When RbHS (rubidium hydrosulfide) (No. 160) (under 3 GPa pressure) is calculated with LDA, the average volume per atom is 20.3 Å^3/atom. We ran HSE06 on Be2ZnHgS4 (P-42m) (+0.5% biaxial strain in the (001) plane) and found that its computed minimum direct band gap is 2.978 eV, its E$_{strained}$ − E$_{unstrained}$ is 0.305 meV atom⁻¹ and its average in-plane stress (σ$_{xx}$ + σ$_{yy}$)/2 (tensile > 0) is 0.534 GPa. We ran r2SCAN on Rb2PdO2 (Immm) and found that its relative permittivity ε$_r$ (electronic contribution, averaged over directions) is 4.249 and its orientationally averaged refractive index in the long-wavelength limit is 2.061. We ran HSE06 on TiW (No. 227) and found that its formation energy per atom is 0.03 eV/atom. When Cu$_3$InSnSe$_2$ (No. 166) is calculated with PET-OMat-S (machine-learned potential), the formation energy per atom is -0.10 eV/atom. When CsKCd$_2$Cl$_4$Br$_2$ (No. 139) is calculated with GAM, the relative permittivity ε$_r$ (electronic contribution, averaged over directions) is 3.265, the orientationally averaged refractive index in the long-wavelength limit is 1.807 and the birefringence Δn (n$_e$ − n$_o$) is 0.069. We ran revPBE0 on KYS$_2$ (No. 164) and found that its energy at which optical absorption first reaches 10 per micrometre is 5.036 eV, its R(589 nm) is 12.42 %, its n at 589 nm is 2.088, its absorption index k at 589 nm is 0.000, its n at 193 nm is 2.237 and its absorption index k at 193 nm is 0.674. We ran SCAN+rVV10 on MgCdCu (P4/nmm) and found that its density of states N(E) averaged over approximately E$_F$ ± 0.2 eV is 0.239 states/eV per atom. We ran PBEsol on Y$_2$In$_3$Ga$_3$As$_8$ (No. 156) and found that its average volume per atom is 27.1 Å^3/atom. When Na4IrO4 (C2/m) is calculated with r2SCAN, the average volume per atom is 14.1 Å^3/atom. We ran MACE-MPA-0 (machine-learned potential) on Cd2In2O5 (R3m) and found that its formation energy per atom is -1.43 eV/atom. We ran MACE-MPA-0 (machine-learned potential) on fluorite-type tin dioxide and found that its average volume per atom is 11.0 Å^3/atom. Experimentally, SnO2 (P42/mnm) has a volume of 11.91 Å³/atom (diffraction).